Simulation summary

- Ga2 Ge1 In2 Te5 (R3m): PET-OMat-S (machine-learned potential) E_f -0.22 eV/atom
- ordered W0.25Mo0.75S2 (P-6m2), ε_[11-20] = +0.75%, uniaxial: PBE+D3(BJ) harmonic mean of the directional hole effective masses 0.706 m_0, E_strain 0.589 meV/atom, applied uniaxial stress (σ > 0 for tension) 1.620 GPa
- O1 Sr1 (P4/nmm): HSE06 calculated band gap 4.94 eV [lab value: O1 Sr1 (phase not stated): band gap = 5.7 eV (indirect, approximate)]
- Ge1 Si1 Ti1 (F222), ε_[001] = -1%, uniaxial: PBE lattice parameter a 4.949 angstrom, length of lattice vector b 8.477 angstrom, unit cell dimension c 8.613 angstrom, crystallographic density Dx 5.463 g/cm3, mean NN distance 2.581 angstrom, minimum first-shell coordination distance d_min of Ti 2.581 angstrom
- Al1 Ga2 P3 (P63mc): HSE06@PBE calculated smallest direct gap 2.410 eV
- ordered Ta0.5Nb0.5C (P-6m2): RPBE density of electronic states g(E) within roughly 0.2 eV on either side of the Fermi level 0.857 states/eV per atom, mean Fermi speed 3.370 10⁵ m/s
- H1 Mo1 Ti1 (Amm2): PBEsol atomic volume 11.4 A^3/atom
- Ga1 In1 N1 Sb1 (R3m): PBEsol atomic volume 21.4 A^3/atom
- Au2 Ni1 Pd2 Pt3 (Fmm2), (010) in-plane biaxial strain of +2.25%: EAM (force field) E_strain 14.18 meV/atom, half-trace of the in-plane stress tensor (compression negative) 6.325 GPa
- La1 Lu1 O6 Sc2 (Pm): PBE (remark: doubtful) harmonic mean of the directional hole effective masses 1.399 m_0
- Ag1 Cu2 Sb1 (P3m1), ε_[11-20] = -0.75%, uniaxial: PBE density of electronic states g(E) within roughly 0.4 eV on either side of the Fermi level 0.371 states/eV per atom, E_strain 0.115 meV/atom, applied uniaxial stress (σ > 0 for tension) -0.276 GPa
- tetragonal LaVO4: PBEsol CBM effective mass 1.19 m_0
- gray Se, ε_[11-20] = -1%, uniaxial: r²SCAN+D3(BJ) (remark: doubtful) lattice parameter a 4.320 angstrom [lab value: unstrained Se (metallic, hexagonal A8, P3121): a = 4.364, c = 4.959 Å (298 K)]
- rutile SnO2 (P42/mnm), +0.75% shear strain between [100] and [001]: PBE+D3(BJ) E_strain 0.173 meV/atom, shear stress 0.577 GPa
- Al1 Ga2 In3 N6 (Amm2): PBEsol atomic volume 10.9 A^3/atom
- cubic perovskite CsMgF3: r2SCAN static dielectric constant 7.1
- MgZnO2 (P3m1), P3m1 order with 17% unlike pairs: PBEsol lattice parameter a 3.230 angstrom, unit cell dimension c 15.78 angstrom, crystallographic density Dx 4.252 g/cm3, mean NN distance 1.973 angstrom
- Nb1 Ru2 (Fd-3m): rSCAN calculated band gap 0.00 eV
- Au1 Cu5 Sn6 (C2/m), (010) in-plane biaxial strain of +3%: PBE density of electronic states g(E) within roughly 0.4 eV on either side of the Fermi level 0.395 states/eV per atom, E_strain 10.79 meV/atom, half-trace of the in-plane stress tensor (compression negative) 2.831 GPa
- B1 RbCl, at p = 0.5 GPa: r2SCAN calculated band gap 5.65 eV [lab value: RbCl (rocksalt, Fm-3m) at ambient pressure: band gap = 8.2 eV (80 K, direct, Γ15(3/2)-Γ1 interband threshold, optical absorption)]
- Fe1 Nb1 O6 Pb2 (Fm-3m), spin-unpolarized: PBEsol atomic volume 11.8 A^3/atom
- As1 Li1 O6 Zr2 (P4/mmm): PBE lowest optical-branch frequency at the BZ center (negative for an imaginary mode) -291.2 cm⁻¹
- Ba1 Mo1 O8 P2 (C2/m), (001) in-plane biaxial strain of +1.6%: PBEsol (remark: doubtful) density of electronic states g(E) within roughly 0.4 eV on either side of the Fermi level 0.237 states/eV per atom, electron spin polarization in an energy window around EF 98.85 %
- O8 Si3 Zr1 (P2/m): PET-MAD-S 1.6+D3(BJ) (machine-learned potential) shear modulus (VRH average) 176.0 GPa, Hill-averaged Young's modulus 434.1 GPa, VRH Poisson's ratio 0.233, speed of sound (longitudinal, polycrystalline) 10.36 km/s, polycrystalline shear wave velocity 6.111 km/s, Debye temperature derived from elastic moduli 972.4 K
- Nb5 Si3 (I4/mcm), (001) in-plane biaxial strain of +3%: CHGNet 0.3.0 (machine-learned potential) E_strain 12.37 meV/atom, half-trace of the in-plane stress tensor (compression negative) 4.318 GPa
- Cr1 Li1 O4 Ti1 (Imma): rigid-ion Morse (force field) (remark: without LO-TO splitting) highest Γ-point phonon frequency 841 cm⁻¹ [lab value: Cr1 Li1 O4 Ti1 (alloy, Fd-3m): highest zone-centre phonon = 665 cm⁻¹ (Raman)]
- rutile RuO2, (001) in-plane biaxial strain of -1%: LDA atomic volume 10.0 A^3/atom [lab value: unstrained RuO2 (P42/mnm): volume = 10.46 Å³/atom (diffraction)]
- ordered InGa0.5Al0.5O3 (P-6m2): SevenNet-0 (machine-learned potential) atomic volume 11.6 A^3/atom
- Co1 Hg1 O4 Pt2 (P2/m): MACE-MPA-0 (machine-learned potential) atomic volume 12.8 A^3/atom
- As1 In1 O6 Pb2 (P4/mmm): LDA calculated band gap 0.00 eV
- Bi2 O9 Sr1 Ta2 (I4/mmm), at p = 4 GPa: r2SCAN CBM effective mass 0.44 m_0
- Bi1 O6 Sr2 Ta1 (R-3): LDA E_f -2.92 eV/atom